Computed values

Within HSE06, Zn₂Si₂SbPAs₂ (space group C2, #5) is found to have a calculated band gap of 1.45 eV. Hf₅Ga₂C₃ (space group R-3m, #166) (under biaxial strain of -0.8% in the (10-10) plane) was studied in PBEsol, where its volume equals 15.0 A^3/atom. Os4Pt5 (space group I4/mmm) was studied in r²SCAN, where its bulk modulus equals 322 GPa. CsCdBiBr₆ (space group P312, #149) was studied in HSE06, where its calculated minimum direct band gap equals 4.468 eV, its polycrystalline shear modulus in the Voigt-Reuss-Hill approximation equals 4.13 GPa, its E_VRH equals 11.02 GPa, its C11 equals 22.14 GPa, its C12 equals 11.76 GPa and its C13 equals 7.82 GPa. Within r²SCAN, KCaSbCl₆ (space group P312, #149) is found to have a formation energy from the elements of -1.85 eV atom⁻¹. Within PBEsol, HfFePtSi2 (space group I-4m2) is found to have a C33 of 374.7 GPa, a C44 of 89.39 GPa, a Hill-averaged Poisson ratio of 0.298, a longitudinal wave velocity of the polycrystalline aggregate of 5.489 km s⁻¹, a S-wave velocity of the polycrystalline material of 2.946 km s⁻¹ and a θ_D from the mean sound velocity of 403.1 K. Hf₂Fe₂Ir₂TlGa (space group P-4m2, #115) was studied in r²SCAN, where its formation energy from the elements equals -0.30 eV atom⁻¹. Within LDA, Cu2B2S3Se (space group Pc) is found to have a calculated minimum direct band gap of 1.655 eV. Ru₂NiPtSi₂ (space group P4/mmm, #123) was studied in SevenNet-l3i5 (machine-learned potential), where its C44 equals 45.72 GPa, its Hill-averaged Poisson ratio equals 0.403, its longitudinal wave velocity of the polycrystalline aggregate equals 5.472 km s⁻¹, its S-wave velocity of the polycrystalline material equals 2.201 km s⁻¹ and its θ_D from the mean sound velocity equals 315.4 K. CrPd₂Rh (space group P4/mmm, #123) was studied in r²SCAN (remark: doubtful), where its volume equals 14.4 A^3/atom. Within HSE06, Mg₂Hg₂ZnS₅ (space group R3m, #160) is found to have a calculated minimum direct band gap of 1.513 eV. Within PET-OMat-S (machine-learned potential), ordered Hf₀.₂₅Zr₀.₇₅O₂ (space group C2/m, #12) is found to have a volume of 13.0 A^3/atom. Within r²SCAN, ZrIrCo₄ (space group F-43m, #216) is found to have a density of states N(E) averaged over approximately E_F ± 0.2 eV of 0.823 states/eV per atom, a spin polarisation near the Fermi level of -44.13 %, a polycrystalline shear modulus in the Voigt-Reuss-Hill approximation of 81.72 GPa, an E_VRH of 217.7 GPa, a C11 of 322.1 GPa and a C12 of 163.2 GPa. Within rev-vdW-DF2, LaSeCl (space group Pmmn, #59) (remark: without LO-TO splitting) is found to have a highest Γ-point phonon frequency of 196 cm-1. Within PBEsol, Sr₃Zn₂Sn₂ (space group Immm, #71) is found to have a density of states N(E) averaged over approximately E_F ± 0.2 eV of 0.458 states/eV per atom. BST 50/50 (space group P4mm, #99) (under biaxial strain of -0.8% in the (001) plane) was studied in PBEsol, where its calculated band gap equals 1.84 eV. Experimentally, Ba0.5Sr0.5TiO3 (alloy, Pm-3m) has an optical gap of 3.05 eV (film, spin-coated at 5500 rpm on Si(100), annealed 850 C, reflectance Tauc plot). Within GAM, LiGeBiS₃ (space group P3m1, #156) is found to have a formation energy from the elements of -0.42 eV atom⁻¹. KSnAs (space group P63mc) was studied in SCAN, where its volume equals 31.5 A^3/atom. Experimentally, KSnAs (P63mc) has a volume of 31.21 Å³/atom (diffraction). Within LDA, osmium tetraoxide (space group C2/c, #15) (1.5 GPa) is found to have a volume of 13.1 A^3/atom. Experimentally, OsO4 (C2) at ambient pressure has a volume of 16.43 Å³/atom (diffraction). Ca₂BiI (space group P3m1, #156) was studied in AM05, where its formation energy from the elements equals -1.13 eV atom⁻¹. Within PBEsol+DMFT, Ca2RuO4 (space group I4/mmm) is found to have a largest long-lived d-shell local moment in the paramagnetic state of 0.718 μB, a largest instantaneous d-electron local moment of 1.688 μB and a mass enhancement factor of 1.759. Within PET-OMat-S (machine-learned potential), Y₆Au₄AlGa (space group Pmmm, #47) is found to have an energy relative to the I4/mmm ordering of -2.153 meV per atom. Within r²SCAN+D4, C₅H₄O₃ (space group P2₁/c, #14) (4 GPa) is found to have a volume of 8.1 A^3/atom. In the lab, C5H4O3 (P21/c) at ambient pressure shows a volume of 9.97 Å³/atom (120 K, diffraction). YTaN₂O (space group Ima2, #46) was studied in PBEsol, where its formation energy from the elements equals -2.06 eV atom⁻¹. ReNiSn (space group F-43m) was studied in r²SCAN, where its density of states N(E) averaged over approximately E_F ± 0.4 eV equals 0.494 states/eV per atom, its spin polarisation near the Fermi level equals 3.49 % and its maximum atom-resolved spin moment equals 2.293 μB. Within r²SCAN, SrBeSi (space group Pnma, #62) is found to have a volume of 22.7 A^3/atom. C₂₆H₁₆ (space group P-1, #2) was studied in LDA (remark: doubtful: the gap is so narrow that the bands may be crossed or inverted), where its calculated band gap equals 0.07 eV. In the lab, it shows an optical gap of 1.4 eV (lowest singlet exciton). Sc₄AsTe₄ (space group C2/m, #12) was studied in HSEsol, where its volume equals 25.4 A^3/atom. Within r²SCAN, Co₂Pt₅Ni₅ (space group C2/m, #12) is found to have a volume of 12.8 A^3/atom. Sn₂Ge₂SeTe₃ (space group Pm, #6) (uniaxial strain ε = -1.6% along [010]) was studied in r²SCAN+rVV10, where its calculated band gap equals 0.46 eV. Within r²SCAN, In₃GaAs₂Sb₂ (space group Pmm2, #25) is found to have a formation energy from the elements of -0.28 eV atom⁻¹. Within EAM (force field), B11 TiAg (uniaxial strain ε = +0.8% along [110]) is found to have a volume of 17.7 A^3/atom. When unstrained TiAg (P4/mmm) is measured, the volume is 17.17 Å³/atom (diffraction).